{"formula": "Mo2Se3Te", "case": "sheet", "xc": "DFT (PBE)", "remark": "doubtful", "conduction band minimum below the vacuum level [eV]": 3.63}
{"formula": "Li3TaO4", "sg": "Pmn21", "case": "+0.5% uniaxial strain along [001]", "xc": "HSE06 hybrid DFT", "computed direct band gap [eV]": 7.237, "experiment": "unstrained Li3TaO4 (alloy, Fm-3m): smallest direct gap 4.95 eV (diffuse reflectance)"}
{"formula": "BInN2", "sg": "P3m1", "xc": "rev-vdW-DF2", "formation energy per atom [eV/atom]": 0.45}
{"formula": "GaO3Sc", "sg": "R32", "xc": "DFT (PBEsol)", "VRH shear modulus G [GPa]": 83.27, "Hill-averaged Young's modulus [GPa]": 219.4, "elastic stiffness coefficient c11 [GPa]": 338.0, "elastic stiffness coefficient c12 [GPa]": 161.7, "elastic stiffness coefficient c13 [GPa]": 131.9}